Computed values

Mg4HgZnO6 (P-3m1) by GGA-PBEsol -> m_e* 0.39 m₀
Cu2InGaSe4 (I-4) by r²SCAN -> lowest optical phonon frequency at Γ (imaginary shown as negative) 60.52 cm-1, average lattice thermal conductivity at 300 K 6.340 W/(m K), in-plane (⊥ c) lattice thermal conductivity at 300 K 6.289 W/(m K), lattice contribution to the c-axis thermal conductivity at 300 K 6.443 W/(m K), mean κ_lat of the monoisotopic crystal at T = 300 K 6.382 W/(m K)
NbCoGe (P4/nmm) by MACE-MPA-0 (machine-learned potential) -> incompressibility 187 GPa
BaSiP2O8 (C2/m), at 1.5 gigapascals by GW (G0W0 from HSE06) -> computed direct gap E_g,dir 8.814 eV
Ta3Nb2CN4 (P-6m2) by SCAN -> average volume per atom 10.8 Å^3/atom
Ru2AlGa (P4/mmm) by GGA-PBEsol -> incompressibility 225 GPa
K2CaCl4 (C2/m) by r²SCAN -> lattice constant a 13.37 Å, unit-cell parameter b 4.072 Å, length of lattice vector c 8.493 Å, theoretical density 2.140 g/cc, mean nearest-neighbor separation 2.854 Å, β (conventional cell) 119.2 degrees
Ni4AgAl5 (P4/mmm) by GGA-PBEsol -> lowest optical phonon frequency at Γ (imaginary shown as negative) 68.02 cm-1, phonon resistivity ρ_ph perpendicular to c at T = 300 K 6.595 uOhm cm, 300 K lattice-scattering resistivity along c 9.054 uOhm cm, electron-phonon coupling constant λ 0.283, electron mean free path λ (300 K) 16.69 nm
SnGeSe4 (C2/m) by r²SCAN+D3(BJ) -> hole conductivity effective mass (directional harmonic mean) 0.412 m₀
CdIn2GeSb3As (Cm) by r²SCAN -> formation energy per atom -0.15 eV per atom
VMoNi10 (P-1) by r²SCAN -> formation energy per atom -0.06 eV per atom
zinc gallate (ZnGa2O4) (Imma) by PBEsol+D3(BJ) (remark: doubtful: it includes the strain energy of another functional's geometry) -> formation energy per atom -2.00 eV per atom
Ba2LaNdN2 (P4mm) by HSE12 -> total magnetic moment per atom 0.50 μ_B/atom
L12 ZrRh3 (Pm-3m), +3.6% equibiaxial strain in (111) by HSE -> computed energy gap 0.00 eV
Ga2SeS (Cm) by r²SCAN+D3(BJ) -> average volume per atom 23.2 Å^3/atom
Au2Al2SeS3 (P1) by GGA-PBEsol (remark: doubtful) -> average high-frequency dielectric constant 9.848, direction-averaged n(0) 3.138
rock salt boron nitride by AFQMC -> average volume per atom 5.3 Å^3/atom; vs observed: BN (F-43m): volume 5.91 Å³/atom (diffraction)
Cu2CdGeSeTe3 (Cm), +0.75% equibiaxial strain in (001) by MACE-MPA-0 (machine-learned potential) -> E_strain 0.501 meV per atom, average in-plane stress (tensile positive) 0.379 GPa
Mg3ZnSi2O8 (Cm) by RS-DDH -> computed energy gap 6.94 eV
C49 zirconium disilicide by r²SCAN+SOC -> average volume per atom 16.7 Å^3/atom; vs observed: volume 16.79 Å³/atom (diffraction)
Ag7Cu (Fm-3m) by GFN1-xTB (tight binding) -> average volume per atom 18.4 Å^3/atom
nickel germanide (NiGe) (P4/nmm), -3% equibiaxial strain in (110) by HSE -> lowest optical phonon frequency at Γ (imaginary shown as negative) 115.1 cm-1
W2PtIr (Amm2) by GGA-PBEsol -> computed energy gap 0.00 eV
HfZrTiS6 (P3m1), +1.5% uniaxial strain along [11-20], other dimensions held by HSE06+D3(BJ) -> computed direct gap E_g,dir 1.019 eV, E_strain 2.194 meV per atom, uniaxial normal stress (compression negative) 2.296 GPa
SrMg2Zn2Ga2 (R-3m) by r²SCAN+SOC -> computed energy gap 0.00 eV
Cs2MnI5Br (I4mm) by DFT-LDA -> average volume per atom 36.1 Å^3/atom
3C-silver by GGA-PBEsol -> electron-phonon coupling constant λ 0.124, electron mean free path λ (300 K) 52.86 nm; vs observed: electron–phonon coupling constant 0.1 (empirical, from tunnelling, Tc and specific heat)
dicobalt boride (Co2B) (I4/mcm), at 8 gigapascals by optB88-vdW -> density of electronic states g(E) within roughly 0.2 eV on either side of the Fermi level 1.039 states/eV per atom, spin polarization ratio near the Fermi energy -49.46 %, maximum site-projected spin moment 0.864 μB; vs observed: Co2B (I4/mcm) at ambient pressure: ordered moment 0.81 μB (single crystal, for Co, magnetometry)
KTlI2 (R3m), uniaxial strain ε = +4.5% along [11-20] by HSE (remark: without LO-TO splitting) -> top zone-centre optical mode 100 cm-1
ZnGa2SeSTe2 (P1) by r²SCAN+D3(BJ)-ATM -> hole conductivity effective mass (directional harmonic mean) 0.329 m₀
LaIrH6 (R-3m), +2.4% equibiaxial strain in (11-20) by MACE-MPA-0 (machine-learned potential) -> E_strain 4.770 meV per atom, average in-plane stress (tensile positive) 3.289 GPa
L10 AuCu, uniaxial strain ε = +1% along [100] by EAM (force field) (remark: without LO-TO splitting) -> top zone-centre optical mode 214 cm-1